1. MgSnCSe (R3m), uniaxial strain ∥ [11-20]: -2.4%: DFT (PBEsol) energy relative to the unstrained cell 2.770 meV/atom, uniaxial stress, positive in tension -1.755 GPa
2. WMoTe₄, 2D form, in-plane εxx = εyy = -0.75%: DFT (PBEsol) density of states within about 0.2 eV of the Fermi level 0.203 states/eV per atom, energy relative to the unstrained cell 1.960 meV/atom, mean in-plane stress, positive in tension -1.020 N/m
3. silicon nitride (P6₃/m), at a pressure of 15 GPa, P63 starting geometry: HSE06@PBE calculated band gap 5.99 eV [expt.: Si3N4 (amorphous) at ambient pressure: band gap = 5.0 eV (approximate value)]
4. Al₅As₄Sb (R3m): MACE-MPA-0+D3(BJ) (machine-learned potential) energy of formation -0.34 eV per atom
5. FeCoB₂ (P2₁/m), uniaxial strain ∥ [001]: +1.5%: MACE-MPA-0 (machine-learned potential) volume 7.8 Å³ per atom
6. Tl₂Pb₂CrO₆ (I4/mmm), at the lattice parameters of Tl₂Pb₂CuO₆: r2SCAN meta-GGA density of states within about 0.4 eV of the Fermi level 0.429 states/eV per atom, spin polarisation near the Fermi level 38.99 %, largest spin moment on one atom 1.671 μB
7. Hg₂Zn₅STe₆ (R3m): SevenNet-0+D3(BJ) (machine-learned potential) (remark: without LO-TO splitting) top optical phonon 271 cm⁻¹
8. Co₃PdMn₃ (R3): DFT (PBEsol) net moment 0.34 μB per atom
9. Sc₂Mo₄Al₃C₃ (Cmcm), (001) plane strained biaxially by +0.8%: DFT (PBE) lattice constant a 9.469 Å, lattice constant b 5.428 Å, lattice constant c 13.47 Å, density 5.667 g/cm³, mean distance to the nearest neighbour 2.278 Å, shortest distance from Al to its first shell of neighbours 2.718 Å
10. Ru₄GeSi₃ (Pm): RPBE volume 14.3 Å³ per atom
11. K₃InF₆ (Fm-3m): DFT-LDA mean electron mass 0.57 electron masses
12. TaNbMo₄P₆ (Cm), (100) plane strained biaxially by -3%: r2SCAN meta-GGA energy relative to the unstrained cell 37.09 meV/atom, mean in-plane stress, positive in tension -13.52 GPa
13. indium tantalate (P2/c), at the lattice parameters of GdTaO₄: HSE03 calculated band gap 4.22 eV
14. SnSi₃O₈ (Pmmm), (001) plane strained biaxially by +2%: PBEsol+D3 calculated band gap 2.36 eV
15. trigonal tellurium (P3₁21): PBE+D3(BJ) volume 32.0 Å³ per atom [expt.: volume = 33.94 Å³/atom (diffraction)]
16. scacchite (manganese dichloride) (R-3m): rev-vdW-DF2 (remark: not the ground state) largest spin moment on one atom 4.435 μB